Computed values

[r2SCAN+rVV10] alpha-WSnO4: atomic volume = 14 Å^3/atom [experiment: volume = 13.65 Å³/atom (diffraction)]
[DFT-PBEsol] PtGe2 in Fm-3m: atomic volume = 18 Å^3/atom [experiment: PtGe2 (Pnnm): volume = 17.39 Å³/atom (diffraction)]
[DFT-r2SCAN] Al2Cu in No. 189: atomic volume = 14 Å^3/atom [experiment: Al2Cu (I4/mcm): volume = 14.96 Å³/atom (diffraction)]
[r2SCAN+rVV10] PtI3 in No. 15: atomic volume = 33 Å^3/atom
[DFT-r2SCAN] Rh2BaGe2 in No. 139: atomic volume = 21 Å^3/atom
[DFT-r2SCAN] GaCoIr2 in No. 225: atomic volume = 13 Å^3/atom
[DFT-r2SCAN] SnZn2O4 in No. 55: atomic volume = 12 Å^3/atom
[DFT-r2SCAN] AuSc2 in No. 62: atomic volume = 21 Å^3/atom
[DFT-r2SCAN] CuHoGeCl6 in No. 146: atomic volume = 26 Å^3/atom
[r2SCAN+rVV10] GeIBr in No. 62: atomic volume = 32 Å^3/atom
[DFT-r2SCAN] Mg2PdH2 in I4/mmm: atomic volume = 12 Å^3/atom
[r2SCAN+rVV10] KSeS in No. 122: atomic volume = 29 Å^3/atom
[r2SCAN+rVV10] CaIBr in No. 62: atomic volume = 38 Å^3/atom
[r2SCAN+rVV10] Au2Mg2Ca3Te2 in No. 166: atomic volume = 28 Å^3/atom
[r2SCAN+rVV10] SnAl2S4 in No. 79: atomic volume = 23 Å^3/atom
[DFT-r2SCAN] UPb2O5 in No. 15: atomic volume = 17 Å^3/atom
[DFT-r2SCAN] DyPdSb in P63mc: atomic volume = 22 Å^3/atom
[DFT-r2SCAN] Be2RuCo in No. 225: atomic volume = 10 Å^3/atom
[DFT-r2SCAN] CdZnS4C4N4 in No. 1: atomic volume = 24 Å^3/atom
[DFT-r2SCAN] RuCoCaAs2 in No. 119: atomic volume = 18 Å^3/atom
[r2SCAN+rVV10] Na5KH5F in No. 59: atomic volume = 15 Å^3/atom
[DFT-HSE06] ZnCN2 in No. 119: atomic volume = 13 Å^3/atom [experiment: ZnCN2 (I-42d): volume = 13.16 Å³/atom (293 K, diffraction)]
[DFT-r2SCAN] GaTlSe2 in No. 140: atomic volume = 27 Å^3/atom [experiment: volume = 26.01 Å³/atom (diffraction)]
[r2SCAN+rVV10] AuKPo in No. 129: atomic volume = 31 Å^3/atom
[DFT-r2SCAN] EuBaSiO4 in No. 62: atomic volume = 15 Å^3/atom
[DFT-PBEsol] Be2Zr in No. 194: atomic volume = 13 Å^3/atom
[r2SCAN+rVV10] PbF4 in I4/mmm: atomic volume = 14 Å^3/atom [experiment: volume = 14.48 Å³/atom (diffraction)]
[DFT-r2SCAN] IrTi2 in No. 139: atomic volume = 15 Å^3/atom
[r2SCAN+rVV10] Rb2K2I in P-3m1: atomic volume = 69 Å^3/atom
[DFT-r2SCAN] GeNbS4 in No. 164: atomic volume = 20 Å^3/atom
[r2SCAN+rVV10] Sn2(BO3)F in P321: atomic volume = 14 Å^3/atom
[DFT-HSE06] chalcopyrite CuInS2 in I-42d: atomic volume = 22 Å^3/atom [experiment: volume = 21.22 Å³/atom (diffraction)]